Formula, Space group, Theory, Remark, Result, expt.
L10 TiGa, P4/mmm, PET-OMAD-S (machine-learned potential), -, C44 99.82 GPa; Poisson's ratio ν_H in the Hill approximation 0.272; longitudinal wave velocity of the polycrystalline aggregate 5.505 km/s; S-wave velocity of the polycrystalline material 3.080 km/s; Debye temperature Θ_D from the average sound velocity 412.9 K, -
Zr2TaC3, I4/mmm, PET-OMAD-S (machine-learned potential), -, C44 125.2 GPa; Poisson's ratio ν_H in the Hill approximation 0.223; longitudinal wave velocity of the polycrystalline aggregate 6.976 km/s; S-wave velocity of the polycrystalline material 4.163 km/s; Debye temperature Θ_D from the average sound velocity 598.8 K, -
ZrTaCu2, P-6m2, PET-OMAD-S (machine-learned potential), -, C44 46.96 GPa; Poisson's ratio ν_H in the Hill approximation 0.440; longitudinal wave velocity of the polycrystalline aggregate 3.861 km/s; S-wave velocity of the polycrystalline material 1.268 km/s; Debye temperature Θ_D from the average sound velocity 171.1 K, -
Ga2AlNAs2, I-4m2, PET-OMat-S (machine-learned potential), -, C44 55.00 GPa; Poisson's ratio ν_H in the Hill approximation 0.262; empirically estimated Vickers hardness 6.986 GPa; longitudinal wave velocity of the polycrystalline aggregate 5.471 km/s; S-wave velocity of the polycrystalline material 3.107 km/s; Debye temperature Θ_D from the average sound velocity 384.9 K, -
cubic CdF2, -, PBEsol, -, C44 21.74 GPa; Poisson's ratio ν_H in the Hill approximation 0.368; longitudinal wave velocity of the polycrystalline aggregate 4.888 km/s; S-wave velocity of the polycrystalline material 2.233 km/s; Debye temperature Θ_D from the average sound velocity 317.9 K, "C44 = 21.75 GPa, Poisson's ratio = 0.358 (fluorite, 295 K, Hill average of single-crystal constants, ultrasonic pulse), longitudinal speed of sound = 4.838 km/s (fluorite, 295 K, Hill average of single-crystal constants, ultrasonic pulse), transverse speed of sound = 2.26 km/s (fluorite, 295 K, Hill average of single-crystal constants, ultrasonic pulse), Debye temperature = 328 K"
BGaAl2N4, I-4, PET-OMat-S (machine-learned potential), -, C44 192.2 GPa; Poisson's ratio ν_H in the Hill approximation 0.225; empirically estimated Vickers hardness 22.00 GPa; longitudinal wave velocity of the polycrystalline aggregate 9.967 km/s; S-wave velocity of the polycrystalline material 5.941 km/s; Debye temperature Θ_D from the average sound velocity 921.8 K, -
ordered InP0.5As0.5, R-3m, GFN1-xTB (tight binding), -, C44 95.60 GPa; Poisson's ratio ν_H in the Hill approximation 0.313; longitudinal wave velocity of the polycrystalline aggregate 4.599 km/s; S-wave velocity of the polycrystalline material 2.398 km/s; Debye temperature Θ_D from the average sound velocity 296.1 K, -
face-centered cubic Re, -, LDA, doubtful, C44 247.1 GPa, -